{"formula": "Rb2CuCl2Br2(001) surface", "sg": "Cmce, orthorhombic", "case": "10.7 Å slab", "xc": "LDA+U", "highest spin moment of any atom [Bohr magnetons]": 0.479}
{"formula": "Ba2UMnS6", "sg": "Fm-3m, cubic", "xc": "r2SCANh", "highest spin moment of any atom [Bohr magnetons]": 4.151}
{"formula": "Sc7NiI12", "sg": "R-3", "xc": "r2SCAN meta-GGA", "highest spin moment of any atom [Bohr magnetons]": 0.577}
{"formula": "layered hexagonal MgMoN2", "case": "La_Mo, 1/8 substitution", "xc": "r2SCAN-L", "highest spin moment of any atom [Bohr magnetons]": 0.177}
{"formula": "Na2PbMnBr6", "sg": "R3, rhombohedral", "xc": "DFT-LDA", "highest spin moment of any atom [Bohr magnetons]": 4.761}
{"formula": "ZnVO3", "sg": "Cmcm, orthorhombic", "xc": "r2SCAN+rVV10", "highest spin moment of any atom [Bohr magnetons]": 0.782}
{"formula": "MgVO3", "sg": "Cmcm", "xc": "PBEsol+U", "highest spin moment of any atom [Bohr magnetons]": 1.047}
{"formula": "YbNi4Cd", "sg": "F-43m", "case": "Cu substituting for Ni, 1 in 16", "xc": "DFT (PBEsol)", "highest spin moment of any atom [Bohr magnetons]": 0.199}
{"formula": "DySI", "sg": "Pmmn, orthorhombic", "xc": "r2SCAN+D3(BJ)", "remark": "not the ground state", "highest spin moment of any atom [Bohr magnetons]": 4.818}
{"formula": "USAs", "sg": "P4/nmm, tetragonal", "experimental value": "ordered moment = 1.14 μB (for U, neutron diffraction)", "xc": "HISS", "highest spin moment of any atom [Bohr magnetons]": 2.438}
{"formula": "Ba2UNiO6", "sg": "Fm-3m", "xc": "mBEEF", "highest spin moment of any atom [Bohr magnetons]": 1.607}
{"formula": "AgCrTe2", "sg": "R-3m, rhombohedral", "xc": "HSE06 hybrid DFT", "highest spin moment of any atom [Bohr magnetons]": 3.376}
{"formula": "T′-La438", "case": "Ag_Ni (site 1 of 2), 1/6 substitution", "xc": "r2SCAN meta-GGA", "highest spin moment of any atom [Bohr magnetons]": 0.833}
{"formula": "Y2NiF8", "sg": "C2/m", "case": "(110) surface, 5.5 Å film", "xc": "HSE03", "highest spin moment of any atom [Bohr magnetons]": 1.787}
{"formula": "Li14Cu2O9", "sg": "P-3, trigonal", "xc": "HSE12s", "highest spin moment of any atom [Bohr magnetons]": 0.828}
{"formula": "TbAgTe2", "sg": "P-421m, tetragonal", "xc": "r2SCAN meta-GGA", "remark": "not the ground state", "highest spin moment of any atom [Bohr magnetons]": 5.786}
{"formula": "L12 MnPd3(111) surface", "case": "4.4 Å slab", "xc": "HISS", "highest spin moment of any atom [Bohr magnetons]": 4.562}
{"formula": "bixbyite manganese(III) oxide", "sg": "Ia-3, cubic", "experimental value": "Mn2O3 (Pbca): ordered moment = 3.5 μB (for Mn, 2 K, neutron powder diffraction)", "xc": "DFT (PBEsol)", "highest spin moment of any atom [Bohr magnetons]": 3.446}
{"formula": "BaVF6(11-20) surface", "sg": "R-3, rhombohedral", "case": "3.7 Å slab", "xc": "WC", "highest spin moment of any atom [Bohr magnetons]": 0.928}
{"formula": "FeZrBr6", "sg": "C2/m", "case": "Te substituting for Br (site 2 of 2), 1 in 24", "xc": "r2SCAN+rVV10", "remark": "doubtful: the run may have ended in a false, metastable or unconverged electronic or spin state", "highest spin moment of any atom [Bohr magnetons]": 3.599}
{"formula": "spinel cadmium chromium sulfide", "experimental value": "ordered moment = 3 μB (normal cubic spinel, single crystal, for Cr, 2 K, SQUID magnetometry)", "xc": "DFT (PBEsol)", "highest spin moment of any atom [Bohr magnetons]": 2.879}
{"formula": "FeBi2F8(010) surface", "sg": "C2/m, monoclinic", "case": "7.3 Å slab", "xc": "DFT (PBEsol)", "highest spin moment of any atom [Bohr magnetons]": 3.420}
{"formula": "CuSiO3 (copper metasilicate)", "sg": "Pmma, orthorhombic", "xc": "PBEsol+D3(BJ)", "remark": "not the ground state", "highest spin moment of any atom [Bohr magnetons]": 0.611}
{"formula": "ordered TaW0.5Mo0.5Se4", "sg": "P3m1, trigonal", "case": "vanadium dopant on a Ta site (site 2 of 2), 1/6 substitution", "xc": "HSE06+D3(BJ)", "highest spin moment of any atom [Bohr magnetons]": 1.914}
{"formula": "Sr2FeReO6", "sg": "I4/m", "case": "(100) surface, 11.0 Å film", "xc": "r2SCAN+rVV10", "remark": "doubtful", "highest spin moment of any atom [Bohr magnetons]": 3.665}
{"formula": "MnPdTe4(010) surface", "sg": "C2/m, monoclinic", "case": "4.0 Å slab", "xc": "r2SCAN meta-GGA", "highest spin moment of any atom [Bohr magnetons]": 4.400}
{"formula": "2H-AgNiO2", "sg": "P63/mmc", "case": "neutral Ni vacancy, 32-atom cell", "xc": "HSE06 hybrid DFT", "remark": "doubtful: the cells may differ in a second way, such as a distortion that only some of them made, so their differences needn't come from the stated change", "highest spin moment of any atom [Bohr magnetons]": 1.294}
{"formula": "RbKNaCuF6", "sg": "F-43m", "xc": "DD-RSH-CAM", "highest spin moment of any atom [Bohr magnetons]": 1.512}
{"formula": "KAgReCl6", "sg": "P312, trigonal", "xc": "DFT (PBEsol)", "highest spin moment of any atom [Bohr magnetons]": 2.089}
{"formula": "Y2VO5", "sg": "C2/c, monoclinic", "xc": "TASK", "highest spin moment of any atom [Bohr magnetons]": 1.006}
{"formula": "DyBiV2O8", "sg": "I-4m2", "xc": "HSE06 hybrid DFT", "highest spin moment of any atom [Bohr magnetons]": 4.914}
{"formula": "MoGaO4(110) surface", "sg": "I41md, tetragonal", "case": "9.2 Å slab", "xc": "HSE03", "highest spin moment of any atom [Bohr magnetons]": 0.916}